Computed values

With optB88-vdW, we obtain for tetragonal Zn2InPN4 (space group I-4, tetragonal) a CBM effective mass of 0.23 m0.
In the lab, Cu3Se2 (P-421m) at ambient pressure shows a volume of 17.54 Å³/atom (diffraction). Calculations on rhombohedral Cu3Se2 (space group R32, rhombohedral) (at 4 GPa) with r²SCAN yield a volume per atom of 16.1 Å^3/atom.
Calculations on TaN (space group P-62m) (+3% uniaxial strain along [1-100], other dimensions held) with HSE06 (remark: doubtful: the average over energy may be far from the value at the Fermi level itself, and can even change the other way) yield an average DOS within approximately ±0.2 eV of the Fermi level of 0.068 states/eV per atom.
With MS1, we obtain for tetragonal NiCu4 (space group P42/m, tetragonal) (at 8 GPa) an average DOS within approximately ±0.4 eV of the Fermi level of 0.484 states/eV per atom.
With r²SCAN, we obtain for cubic V3CuN (space group Pm-3m, cubic) an average DOS within approximately ±0.2 eV of the Fermi level of 0.947 states/eV per atom, a Hill-averaged shear modulus GH of 78.57 GPa, a polycrystalline Young's modulus (Hill) of 211.9 GPa, an elastic constant C11 of 358.9 GPa, an elastic constant C12 of 169.3 GPa and an elastic constant C44 of 69.31 GPa.
With r²SCAN, we obtain for Ca2Fe2Pb2C (space group C2/m) (-3% biaxial strain in the (001) plane) a unit cell dimension a of 11.03 Å, a b-axis length of 4.095 Å, a unit-cell parameter c of 7.461 Å, a theoretical density of 7.431 g/cc, an average nearest-neighbor distance ⟨dNN⟩ of 2.248 Å and a shortest C nearest-neighbour distance of 1.744 Å.
With LDA, we obtain for Sr2Mo2NO5 (space group P4/mmm) an average DOS within approximately ±0.2 eV of the Fermi level of 0.242 states/eV per atom.
Calculations on monoclinic Sr2AuZn (space group P21/m, monoclinic) with r²SCAN yield a theoretical density of 5.982 g/cc, an average nearest-neighbor distance ⟨dNN⟩ of 2.988 Å, a unit cell dimension a of 6.295 Å, a b-axis length of 4.522 Å, a unit-cell parameter c of 9.016 Å and an angle β between the conventional lattice vectors a and c of 108.8 deg.
With r²SCAN, we obtain for monoclinic Ag2ZnSiO4 (space group Pc, monoclinic) (+0.8% isotropic strain within the (001) plane) (remark: doubtful) a directionally averaged hole effective mass (harmonic mean) of 3.355 m0.
Calculations on rhombohedral COSe (space group R3m, rhombohedral) (+1.5% isotropic strain within the (10-10) plane) with rVV10 yield a softest optical mode frequency at q = 0 (negative if unstable) of 86.76 1/cm.
With LDA, we obtain for trigonal SrCd2As2 (space group P-3m1, trigonal) (uniaxial strain ε = +0.8% along [0001]) (remark: without LO-TO splitting) a maximum zone-center phonon frequency (no LO-TO splitting) of 182 1/cm.
With PET-OMat-S (machine-learned potential), we obtain for tetragonal GdCuSi (space group P4/nmm, tetragonal) a volume per atom of 18.8 Å^3/atom.